Task: estimate the r2SCAN+D3(BJ) result for Hf3VS2Se6 (space group No. 8).
Answer: a-axis lattice constant 13.67 Å, cell parameter along the b axis 3.679 Å, unit cell dimension c 12.57 Å, volumetric mass density 6.659 g/cc, ⟨d_NN⟩ 2.543 Å and angle between the a and c axes of the conventional cell 117.5 degrees

Q: What does r2SCAN give for Hf5IrNi2 (space group No. 69)?
A: The a-axis lattice constant is 9.161 Å, the cell parameter along the b axis is 9.161 Å and the unit cell dimension c is 13.80 Å.

Task: estimate the r2SCAN result for Sc3Hf5P8 (space group No. 166).
Answer: a-axis lattice constant 7.421 Å and unit cell dimension c 18.23 Å

Q: What does r2SCAN+D3(BJ) give for In4Ga2Se5S (space group No. 156)?
A: The a-axis lattice constant is 3.904 Å and the unit cell dimension c is 24.81 Å.

Task: estimate the r2SCAN result for AlB2-type yttrium diboride.
Answer: a-axis lattice constant 3.298 Å and unit cell dimension c 3.866 Å
In the lab, it shows a = 3.3 Å (AlB2 type).

Task: estimate the r2SCAN+rVV10 result for W3ReSSe7 (space group No. 6).
Answer: a-axis lattice constant 5.681 Å, cell parameter along the b axis 3.295 Å, unit cell dimension c 13.05 Å and angle between the a and c axes of the conventional cell 90.07 degrees

Q: What does HSE06 give for X1-lanthanum oxyorthosilicate?
A: The a-axis lattice constant is 9.284 Å, the cell parameter along the b axis is 7.685 Å, the unit cell dimension c is 6.977 Å and the angle between the a and c axes of the conventional cell is 109.2 degrees.
In the lab, it shows a = 9.332, b = 7.509, c = 7.033 Å (monoclinic X1, 298 K, P21/c setting, powder XRD, on the paper's own axes).

Task: estimate the r2SCAN result for Cs3CdCl5 (space group I4/mcm).
Answer: a-axis lattice constant 9.202 Å and unit cell dimension c 15.35 Å